{"formula": "defect chalcopyrite ZnGa₂Te₄", "sg": "No. 82", "xc": "r²SCAN", "remark": "without LO-TO splitting", "ω_max(Γ) [cm⁻¹]": 213}
{"formula": "brownmillerite Ba₂In₂O₅", "xc": "HSE06", "remark": "without LO-TO splitting", "ω_max(Γ) [cm⁻¹]": 648}
{"formula": "B-Nb₂O₅", "sg": "No. 15", "xc": "HSE06", "remark": "without LO-TO splitting", "ω_max(Γ) [cm⁻¹]": 966, "experimental value": "highest zone-centre phonon = 935 cm⁻¹ (B, 298 K)"}
{"formula": "In₂Ge₂O₇", "sg": "No. 227", "xc": "HSE06", "remark": "without LO-TO splitting", "ω_max(Γ) [cm⁻¹]": 829}
{"formula": "Li₂ZnGeO₄", "sg": "No. 31", "xc": "r²SCANh", "remark": "without LO-TO splitting", "ω_max(Γ) [cm⁻¹]": 779}
{"formula": "MgSn₂O₅", "sg": "No. 63", "xc": "r²SCANh", "remark": "without LO-TO splitting", "ω_max(Γ) [cm⁻¹]": 768}
{"formula": "TiSn₂O₄", "sg": "No. 135", "xc": "r²SCAN0", "remark": "without LO-TO splitting", "ω_max(Γ) [cm⁻¹]": 692}
{"formula": "V2O5", "sg": "P4/n", "xc": "r²SCAN", "remark": "without LO-TO splitting", "ω_max(Γ) [cm⁻¹]": 1032, "experimental value": "V2O5 (layered V2O5 (PDF 41-1426), Pmmn): highest zone-centre phonon = 996 cm⁻¹ (powder, operando Raman spectroscopy)"}
{"formula": "scheelite HfGeO₄", "xc": "PBE0", "remark": "without LO-TO splitting", "ω_max(Γ) [cm⁻¹]": 812}
{"formula": "Tl3TaO4", "sg": "P63/m", "xc": "r²SCANh", "remark": "without LO-TO splitting", "ω_max(Γ) [cm⁻¹]": 774}
{"formula": "Sc₄In₂O₉", "sg": "No. 165", "xc": "PBE0", "remark": "without LO-TO splitting", "ω_max(Γ) [cm⁻¹]": 686}
{"formula": "orthorhombic Bi₂SiO₅", "sg": "No. 36", "xc": "r²SCAN", "remark": "without LO-TO splitting", "ω_max(Γ) [cm⁻¹]": 1032}
{"formula": "CrTi₂O₅", "sg": "No. 2", "xc": "r²SCAN+U", "remark": "without LO-TO splitting", "ω_max(Γ) [cm⁻¹]": 753}
{"formula": "Zn₃BeTe₄", "sg": "No. 121", "xc": "r²SCAN0", "remark": "without LO-TO splitting", "ω_max(Γ) [cm⁻¹]": 439}
{"formula": "Cs₂Te", "sg": "No. 62", "xc": "HSEsol", "remark": "without LO-TO splitting", "ω_max(Γ) [cm⁻¹]": 89}
{"formula": "Sr4V4O11", "sg": "Pm", "xc": "r²SCAN+U", "remark": "without LO-TO splitting", "ω_max(Γ) [cm⁻¹]": 760}
{"formula": "GaPO₄", "sg": "No. 20", "xc": "B3LYP", "remark": "without LO-TO splitting", "ω_max(Γ) [cm⁻¹]": 1194}
{"formula": "Mg₂HgSe₃", "sg": "No. 9", "xc": "HSEsol", "remark": "without LO-TO splitting", "ω_max(Γ) [cm⁻¹]": 301}
{"formula": "TmAgS₂", "sg": "No. 109", "xc": "r²SCANh", "remark": "without LO-TO splitting", "ω_max(Γ) [cm⁻¹]": 297}
{"formula": "Cs₂AgNbS₄", "sg": "No. 70", "xc": "HSEsol", "remark": "without LO-TO splitting", "ω_max(Γ) [cm⁻¹]": 453}
{"formula": "wurtzite ZnO", "xc": "r²SCANh", "remark": "without LO-TO splitting", "ω_max(Γ) [cm⁻¹]": 556, "experimental value": "highest zone-centre phonon = 551.7 cm⁻¹ (single crystal, 10 K, inelastic neutron scattering)"}